At the LDA level, Bi₅SbTe₉ (space group Cm, No. 8) (remark: doubtful: it includes the strain energy of another functional's geometry) shows a formation energy of -0.21 eV/atom. At the GGA-PBEsol level, In₃AsP₂ (space group Cc, No. 9) shows a formation energy of -0.20 eV/atom. According to GGA-PBEsol, ScTi3N4 (space group R-3m) has a formation energy of -2.00 eV/atom. According to rev-vdW-DF2, SnGe4Te5 (space group R3m) has a formation energy of -0.14 eV/atom. At the LDA level, CsRbSb₄S₈ (space group P1, No. 1) (remark: doubtful: it includes the strain energy of another functional's geometry) shows a formation energy of -0.59 eV/atom. According to r²SCAN, the Fe-Ni compound Fe₃Ni₂ (space group R-3m, No. 166) (remark: doubtful: it includes the strain energy of another functional's geometry) has a formation energy of 0.00 eV/atom. At the SevenNet-l3i5 (machine-learned potential) level, Li₂HOI (space group Pnma, No. 62) shows a formation energy of -1.48 eV/atom. According to PET-MAD-S 1.6 (machine-learned potential), Ti2VC3 (space group Immm) has a formation energy of -0.90 eV/atom. According to PET-OMat-S+D3(BJ) (machine-learned potential), a 2D sheet of Bi₂SSeTe (space group R3m, No. 160) (1L nanosheet) has a formation energy of -0.32 eV/atom. According to PET-OMAD-S (machine-learned potential), ordered Al₀.₇₅Ga₀.₂₅As (space group P-43m, No. 215) has a formation energy of -0.40 eV/atom. At the PBE+D3(BJ) level, a 2D sheet of InGaSSe (space group R3m, No. 160) (1L nanosheet) shows a formation energy of -0.48 eV/atom. At the GGA-PBEsol level, ordered Sr₀.₂₅Ca₀.₇₅Mg₂ (space group P3m1, No. 156) shows a formation energy of -0.11 eV/atom. According to r2SCAN+D3(BJ), the tantalum tungsten zirconium sulfide TaW₂ZrS₈ (space group Pmm2, No. 25) has a formation energy of -1.14 eV/atom. According to rev-vdW-DF2, GeGaSbTe4 (space group R3m) has a formation energy of -0.13 eV/atom. According to BLYP, NaLiNb4O10 (space group C2/m) (remark: doubtful: it includes the strain energy of another functional's geometry) has a formation energy of -2.65 eV/atom. At the GGA-PBE level, SiGe4C3 (space group P-43m) shows a formation energy of 0.56 eV/atom. According to GGA-PBE, the rubidium cadmium mercury arsenide RbCd₃HgAs₃ (space group Pmm2, No. 25) has a formation energy of -0.17 eV/atom. According to PET-OMat-S (machine-learned potential), the Co-Al-Fe compound Co₃Al₂Fe (space group P-3m1, No. 164) has a formation energy of -0.43 eV/atom. At the GGA-PBE level, the indium aluminum selenide InAlSe₃ (space group R3c, No. 161) shows a formation energy of -0.61 eV/atom. At the PET-OMat-S (machine-learned potential) level, Ge3N4 (space group P31c) shows a formation energy of -0.11 eV/atom. As measured, Ge3N4 (phase not stated) has a formation enthalpy of -65.3 kJ/mol (298 K). According to MACE-MPA-0 (machine-learned potential), the strontium cerium tin oxide Sr₂CeSnO₆ (space group P4/mmm, No. 123) has a formation energy of -2.77 eV/atom. At the GGA-PBE level, Ni2In3 (space group P-3m1) (remark: doubtful: it includes the strain energy of another functional's geometry) shows a formation energy of -0.17 eV/atom. Experimentally, Ni2In3 (P-3m1) has a formation enthalpy of -0.215 eV per atom (at 298 K). At the r2SCAN+D3(BJ) level, ordered Zn₀.₂₅Cd₀.₇₅Se (space group P-43m, No. 215) shows a formation energy of -0.75 eV/atom. At the AM05 level, the Cu-Ni-Sn compound Cu₂NiSn (space group Cmcm, No. 63) shows a formation energy of -0.06 eV/atom. In the lab, Cu2NiSn (alloy, Fm-3m) shows a formation enthalpy of -56.39 kJ/mol (298 K, tin solution drop calorimetry). At the GGA-PBE level, the zirconium tantalum sulfide ZrTaS₄ (space group P2/m, No. 10) (remark: doubtful: it includes the strain energy of another functional's geometry) shows a formation energy of -1.26 eV/atom. According to LDA, CdZnSe2 (space group P3m1) has a formation energy of -0.58 eV/atom. At the LDA level, a 2D sheet of copper tin oxide CuSnO₂ (space group P4mm, No. 99) (1L nanosheet) shows a formation energy of -0.92 eV/atom. At the PBE+D3(BJ) level, CsK2Na (space group P4/mmm) shows a formation energy of 0.03 eV/atom. According to PET-OMat-S+D3(BJ) (machine-learned potential), Ga3Al2N5 (space group Cm) has a formation energy of -0.98 eV/atom. According to PBE+D3(BJ), HfZrSe₂Te₂ (space group P2/m, No. 10) has a formation energy of -1.09 eV/atom. At the GGA-PBEsol level, the yttrium bismuth chloride Y₃BiCl₁₂ (space group Im-3m, No. 229) shows a formation energy of -1.95 eV/atom. According to revPBE, the Sc-Al-Ru compound ScAl₂Ru₃ (space group P-3m1, No. 164) (remark: doubtful: it includes the strain energy of another functional's geometry) has a formation energy of -0.59 eV/atom.